Calculated properties

PET-MAD-S 1.6 (machine-learned potential) gives Cs₄Au₄I₇Br₅ (Cmm2, orthorhombic) a mean atomic volume of 39 A^3/atom.
GGA-PBEsol gives PtCu (Pm-3m) a mean atomic volume of 13 A^3/atom.
r²SCAN gives Ba₄Sn₃Ge₉ (Cm, monoclinic) a mean atomic volume of 27 A^3/atom.
When RbCeS2 (R-3m) is measured, the volume is 29.77 Å³/atom (293 K, diffraction). GGA-PBEsol predicts that RbCeS₂ (R3̄m, rhombohedral) has a mean atomic volume of 28 A^3/atom.
GGA-PBEsol predicts that CdHg₂Zn₂Se₅ (Imm2, orthorhombic) has a mean atomic volume of 26 A^3/atom.
r²SCAN+rVV10 gives BiSb3P4S4 (P1) a mean atomic volume of 27 A^3/atom.
MACE-MPA-0 (machine-learned potential) gives Ti₆MoCo₅ (Immm, orthorhombic) a mean atomic volume of 14 A^3/atom.
r²SCAN predicts that SrAu2SnS4 (I222) has a mean atomic volume of 26 A^3/atom.
r²SCAN predicts that Ca2SiTe2Se2 (Cmmm) has a mean atomic volume of 31 A^3/atom.
r²SCAN gives Co3Pd2Ni3 (Pmmm) a mean atomic volume of 12 A^3/atom.
r²SCAN predicts that Ba2HfOS3 (Immm) has a mean atomic volume of 24 A^3/atom.
r²SCAN gives Nb₂Pd₄TlGa (Pmmm, orthorhombic) a mean atomic volume of 16 A^3/atom.